First-principles data

Within DFT (PBEsol), CsCl-type PdAl (lattice fixed to that of PdGa) is found to have an electronic density of states near the Fermi level (within about 0.2 eV) of 0.322 states/eV per atom, a ⟨v_F⟩ of 9.712 10⁵ m/s, a Hill-averaged shear modulus G_H of 51.55 GPa, a Young's modulus E in the Hill approximation of 139.3 GPa, an elastic stiffness constant C11 of 190.3 GPa and an elastic stiffness constant C12 of 139.3 GPa.

Within SCAN, Cu3PTe4 in P-43m is found to have an electronic density of states near the Fermi level (within about 0.2 eV) of 0.362 states/eV per atom.

GaAlAsBi in Pmn2₁ was studied in DFT-LDA, where its electronic density of states near the Fermi level (within about 0.2 eV) equals 0.035 states/eV per atom.

Within mBEEF, PdS₂ (palladium disulfide) in Pnnm is found to have an electronic density of states near the Fermi level (within about 0.2 eV) of 0.484 states/eV per atom.

Ti2TaNi in Ama2 was studied in DFT (PBEsol), where its electronic density of states near the Fermi level (within about 0.2 eV) equals 0.943 states/eV per atom.

Within HSE06 hybrid DFT, Ti₃Nb₃Pb₂ intermetallic in R32 (lattice fixed to that of Ti₃Nb₃Pt₂) is found to have an electronic density of states near the Fermi level (within about 0.2 eV) of 0.805 states/eV per atom.

Ca₂N₂S in C2/c (P = 8 GPa) was studied in MS-PBEl, where its electronic density of states near the Fermi level (within about 0.2 eV) equals 0.544 states/eV per atom.

CdGa₃ intermetallic in Cmmm (uniaxial strain ∥ [010]: -1%) was studied in BEEF-vdW, where its electronic density of states near the Fermi level (within about 0.2 eV) equals 0.405 states/eV per atom and its uniaxial stress σ (positive in tension) equals -0.268 GPa.

Within optB88-vdW, NbV2CrN4 in Cmmm is found to have an electronic density of states near the Fermi level (within about 0.2 eV) of 0.814 states/eV per atom, a near-E_F spin polarization of 0.97 % and a maximum atom-resolved spin moment of 1.974 Bohr magnetons.

Within r2SCAN meta-GGA, NiZrGeAs in P4/nmm (P = 8 GPa) is found to have an electronic density of states near the Fermi level (within about 0.2 eV) of 0.552 states/eV per atom, a near-E_F spin polarization of -59.34 % and a maximum atom-resolved spin moment of 0.302 Bohr magnetons.

Within DFT-LDA, W₄AuGeC₂ in P-6m2 (lattice fixed to that of Cr₄AuGeC₂) is found to have an electronic density of states near the Fermi level (within about 0.2 eV) of 0.556 states/eV per atom.

ZrIrNiSn intermetallic in R3m (uniaxial strain ∥ [11-20]: +2.4%) was studied in TASK, where its electronic density of states near the Fermi level (within about 0.2 eV) equals 0.708 states/eV per atom and its ⟨v_F⟩ equals 3.348 10⁵ m/s.

Within TPSS, Zr₃Pd₂NiAl₃ intermetallic in P-62m (uniaxial strain ∥ [11-20]: -1%) is found to have an electronic density of states near the Fermi level (within about 0.2 eV) of 0.520 states/eV per atom.

Within revTPSS, the zinc indium nitride ZnInN in P4/nmm is found to have an electronic density of states near the Fermi level (within about 0.2 eV) of 0.340 states/eV per atom.

Within M11-L, BaNiCu₂ intermetallic in R3m ((0001) biaxial strain, ε = +2%) is found to have an electronic density of states near the Fermi level (within about 0.2 eV) of 0.672 states/eV per atom and a ⟨v_F⟩ of 3.898 10⁵ m/s.

the vanadium palladium arsenide VPd₅As in P4/mmm was studied in DFT (PBEsol), where its electronic density of states near the Fermi level (within about 0.2 eV) equals 0.845 states/eV per atom, its near-E_F spin polarization equals 61.60 %, its maximum atom-resolved spin moment equals 1.586 Bohr magnetons, its spin-orbit-induced magnetic anisotropy energy (positive for an easy axis) equals 0.040 meV atom⁻¹, its magnetocrystalline anisotropy energy per unit volume (positive values favor an easy axis) equals 0.421 MJ/m³ and its element-resolved orbital moment for the most magnetic element equals 0.025 Bohr magnetons.

Within DFT (PBEsol), MnFe2CoNi in P4mm (remark: doubtful) is found to have an electronic density of states near the Fermi level (within about 0.2 eV) of 1.179 states/eV per atom, a near-E_F spin polarization of 0.94 % and a maximum atom-resolved spin moment of 2.447 Bohr magnetons.

Within M06-SX, MgHf₂Ni₄Al intermetallic in P-3m1 is found to have an electronic density of states near the Fermi level (within about 0.2 eV) of 0.366 states/eV per atom.

V₃Fe intermetallic in Pm-3n was studied in r2SCAN+rVV10, where its electronic density of states near the Fermi level (within about 0.2 eV) equals 0.752 states/eV per atom.

the lutetium molybdenum carbide Lu₂Mo₂C₃ in C2/m ((001) biaxial strain, ε = +1.5%) was studied in SCAN, where its electronic density of states near the Fermi level (within about 0.2 eV) equals 0.304 states/eV per atom.

Within DFT (PBEsol), KNdO2 in R-3m is found to have an electronic density of states near the Fermi level (within about 0.2 eV) of 1.113 states/eV per atom, a ⟨v_F⟩ of 0.871 10⁵ m/s, a near-E_F spin polarization of 100 % and a maximum atom-resolved spin moment of 2.840 Bohr magnetons.

Ti4NiAg in P4/mmm was studied in DFT-LDA, where its electronic density of states near the Fermi level (within about 0.2 eV) equals 0.712 states/eV per atom.

the zirconium titanium tin silicide Zr₃Ti₃Sn₂Si in P-62m was studied in r2SCAN-L, where its electronic density of states near the Fermi level (within about 0.2 eV) equals 0.553 states/eV per atom.

the hafnium titanium molybdenum nitride Hf₂TiMoN₂ in Amm2 was studied in HSE06 hybrid DFT, where its electronic density of states near the Fermi level (within about 0.2 eV) equals 0.325 states/eV per atom.

Ba₄Pd₂Au intermetallic in R-3m (lattice fixed to that of Ca₄Pd₂Au) was studied in DFT (PBEsol), where its electronic density of states near the Fermi level (within about 0.2 eV) equals 0.347 states/eV per atom.

Within DFT-LDA, the potassium uranium selenide KU₂Se₆ in Immm is found to have an electronic density of states near the Fermi level (within about 0.2 eV) of 1.661 states/eV per atom, a near-E_F spin polarization of 91.83 % and a maximum atom-resolved spin moment of 1.783 Bohr magnetons.

Y₂Ni₂Ga₃ intermetallic in C2/m (shear strain of +4.5% between the [010] and [001] directions) was studied in DFT (PBEsol), where its electronic density of states near the Fermi level (within about 0.2 eV) equals 0.701 states/eV per atom, its strain energy equals 8.113 meV atom⁻¹ and its shear stress component equals 3.420 GPa.

Within DFT (PBEsol), Y₃Ni₂Ag₃ intermetallic in P-62m (remark: doubtful: the average over energy may be far from the value at the Fermi level itself, and can even change the other way) is found to have an electronic density of states near the Fermi level (within about 0.2 eV) of 0.708 states/eV per atom.

Within DFT-LDA, VPt₂Se₃Te₃ in P3m1 is found to have an electronic density of states near the Fermi level (within about 0.2 eV) of 0.454 states/eV per atom, a near-E_F spin polarization of 64.53 % and a maximum atom-resolved spin moment of 1.546 Bohr magnetons.

Within OFR2, Ti₃Cu₄ intermetallic in I4/mmm ((001) biaxial strain, ε = -2.4%) is found to have an electronic density of states near the Fermi level (within about 0.2 eV) of 0.446 states/eV per atom, a near-E_F spin polarization of 0.58 % and a maximum atom-resolved spin moment of 0.383 Bohr magnetons. In experiments on unstrained Ti3Cu4 (I4/mmm), the ordered moment is 0.17 μB (single crystal, for Ti, 5 K, single-crystal neutron diffraction).

Within r2SCAN meta-GGA, LaPt4CuGa2 in R-3m is found to have an electronic density of states near the Fermi level (within about 0.2 eV) of 0.363 states/eV per atom.

Within r2SCAN meta-GGA, Fe2Pd3Ni3 in Pmmm is found to have an electronic density of states near the Fermi level (within about 0.2 eV) of 0.606 states/eV per atom, a near-E_F spin polarization of -55.25 %, a Hill-averaged shear modulus G_H of 82.36 GPa, a Young's modulus E in the Hill approximation of 216.4 GPa, a maximum atom-resolved spin moment of 3.421 Bohr magnetons and a Hill-averaged Poisson ratio of 0.314.